{"formula": "In₅GaSe₅S", "sg": "P3m1, trigonal", "xc": "SevenNet-l3i5+D3(BJ) (machine-learned potential)", "lowest optical-branch frequency at the BZ center (negative for an imaginary mode) [cm-1]": 13.77}
{"formula": "NaMn₄O₈", "sg": "R3̄m, rhombohedral", "xc": "PET-OMat-S (machine-learned potential)", "lowest optical-branch frequency at the BZ center (negative for an imaginary mode) [cm-1]": -354.2}
{"formula": "rhombohedral aluminum carbide", "sg": "R3̄m, rhombohedral", "xc": "DFT (PBEsol)", "lowest optical-branch frequency at the BZ center (negative for an imaginary mode) [cm-1]": 167.8, "average high-frequency dielectric constant": 8.106, "static refractive index n(0) averaged over directions": 2.847, "lab value": "refractive index = 2.7 (hexagonal, at 589 nm)"}
{"formula": "Ga₃AlN₄", "sg": "P4̄m2, tetragonal", "xc": "PET-OMAD-S (machine-learned potential)", "lowest optical-branch frequency at the BZ center (negative for an imaginary mode) [cm-1]": 144.2}
{"formula": "Au₂AlSn", "sg": "P6̄m2, hexagonal", "xc": "DFT (PBEsol)", "lowest optical-branch frequency at the BZ center (negative for an imaginary mode) [cm-1]": 47.52}
{"formula": "3C-silicon carbide", "sg": "F4̄3m, cubic", "case": "-1.5% uniaxial strain along [001], other dimensions held", "xc": "PET-OMAD-S (machine-learned potential)", "lowest optical-branch frequency at the BZ center (negative for an imaginary mode) [cm-1]": 791.8}
{"formula": "In3GaSe2S2", "sg": "P3m1", "case": "-2% biaxial strain in the (0001) plane", "xc": "r²SCAN+rVV10", "lowest optical-branch frequency at the BZ center (negative for an imaginary mode) [cm-1]": 19.66}
{"formula": "LuTaO4", "sg": "Pmn21", "xc": "SevenNet-l3i5 (machine-learned potential)", "lowest optical-branch frequency at the BZ center (negative for an imaginary mode) [cm-1]": 20.06}
{"formula": "Si₃C", "sg": "P4̄m2, tetragonal", "case": "+3.6% biaxial strain in the (001) plane", "xc": "Tersoff (force field)", "lowest optical-branch frequency at the BZ center (negative for an imaginary mode) [cm-1]": 331.6}
{"formula": "MnNiC₂O₆", "sg": "R3̄, rhombohedral", "xc": "PET-OMat-S (machine-learned potential)", "lowest optical-branch frequency at the BZ center (negative for an imaginary mode) [cm-1]": 174.4}
{"formula": "SnSi₃", "sg": "P3m1, trigonal", "xc": "PET-OMAD-S (machine-learned potential)", "lowest optical-branch frequency at the BZ center (negative for an imaginary mode) [cm-1]": 62.46}
{"formula": "MgGeN₂ (magnesium germanium nitride)", "sg": "R3m, rhombohedral", "case": "+1.6% biaxial strain in the (0001) plane", "xc": "MACE-MPA-0+D3(BJ) (machine-learned potential)", "lowest optical-branch frequency at the BZ center (negative for an imaginary mode) [cm-1]": 149.5}
{"formula": "wurtzite GaAs", "sg": "P63mc", "case": "+2.4% uniaxial strain along [0001]", "xc": "DFT (PBEsol)", "lowest optical-branch frequency at the BZ center (negative for an imaginary mode) [cm-1]": 59.41}
{"formula": "YScN₂", "sg": "P4/mmm, tetragonal", "xc": "r2SCAN meta-GGA", "lowest optical-branch frequency at the BZ center (negative for an imaginary mode) [cm-1]": -119.5}
{"formula": "vacancy-ordered double perovskite rubidium hexachlorotellurate", "xc": "DFT (PBE)", "lowest optical-branch frequency at the BZ center (negative for an imaginary mode) [cm-1]": -27.63, "average high-frequency dielectric constant": 3.095, "static refractive index n(0) averaged over directions": 1.759, "linear birefringence (e-ray index minus o-ray index)": 0.000, "lab value": "refractive index = 1.867 (powder, at 589 nm, grain immersion in white light)"}
{"formula": "BiAlAsSb", "sg": "R3m, rhombohedral", "xc": "MACE-MPA-0 (machine-learned potential)", "lowest optical-branch frequency at the BZ center (negative for an imaginary mode) [cm-1]": 29.28}
{"formula": "WGa₃", "sg": "I4/mmm, tetragonal", "xc": "PET-MAD-S 1.6 (machine-learned potential)", "lowest optical-branch frequency at the BZ center (negative for an imaginary mode) [cm-1]": 115.2}
{"formula": "ZrTe2I2", "case": "sheet", "xc": "r2SCAN meta-GGA", "lowest optical-branch frequency at the BZ center (negative for an imaginary mode) [cm-1]": 40.01}
{"formula": "Li₄AgF₅", "sg": "I4/mmm, tetragonal", "xc": "PET-MAD-S 1.6 (machine-learned potential)", "lowest optical-branch frequency at the BZ center (negative for an imaginary mode) [cm-1]": -152.5}
{"formula": "Zn₂SeTe", "sg": "P3m1, trigonal", "case": "+1.5% shear strain between [1-100] and [0001]", "xc": "Stillinger-Weber (force field)", "lowest optical-branch frequency at the BZ center (negative for an imaginary mode) [cm-1]": 76.13}
{"formula": "Pd₃Nb₂S₈", "sg": "Pbam, orthorhombic", "xc": "PET-OMat-S (machine-learned potential)", "lowest optical-branch frequency at the BZ center (negative for an imaginary mode) [cm-1]": 27.29}
{"formula": "SbTaSe₄", "sg": "Cmmm, orthorhombic", "xc": "DFT (PBEsol)", "lowest optical-branch frequency at the BZ center (negative for an imaginary mode) [cm-1]": -88.54}
{"formula": "HfSi₂O₆", "sg": "C222, orthorhombic", "xc": "DFT (PBEsol)", "lowest optical-branch frequency at the BZ center (negative for an imaginary mode) [cm-1]": -64.28, "average high-frequency dielectric constant": 2.506, "static refractive index n(0) averaged over directions": 1.583}
{"formula": "MoCrS₄", "sg": "P6̄m2, hexagonal", "case": "-1.2% biaxial strain in the (0001) plane", "xc": "SevenNet-0+D3(BJ) (machine-learned potential)", "lowest optical-branch frequency at the BZ center (negative for an imaginary mode) [cm-1]": 34.66}